Crystal & Symmetry & Case & Method & Remark & Volume [Å³ per atom] & observed \\
\hline
monoclinic GeO$_{8}$Si$_{2}$Sn & Pm, No. 6 & at p = 7.5 GPa & PBE & - & 9.2 & - \\
rhombohedral Ba$_{3}$FeLaO$_{6}$ & R$\bar{3}$c, No. 167 & - & PBE+U & - & 17.2 & - \\
cubic Cu$_{3}$GaN & Pm$\bar{3}$m, No. 221 & - & PBEsol & - & 12.0 & - \\
cubic Au$_{2}$CdPr & Fm$\bar{3}$m, No. 225 & +2.25% (001) biaxial strain & PBEsol & not the ground state & 21.6 & - \\
tetragonal FeNi & P4/mmm, No. 123 & - & PET-OMat-S (machine-learned potential) & - & 11.2 & - \\
cinnabar mercury telluride & P3$_{1}$21, No. 152 & at p = 1 GPa & PW91 & - & 29.1 & HgTe (F-43m) at ambient pressure: volume 34.01 Å³/atom (diffraction) \\
orthorhombic La$_{3}$N$_{3}$O$_{4}$Si$_{2}$ & Immm, No. 71 & - & PBE & - & 12.1 & - \\
orthorhombic GeSiTi & Pnma, No. 62 & - & r2SCAN & - & 15.0 & - \\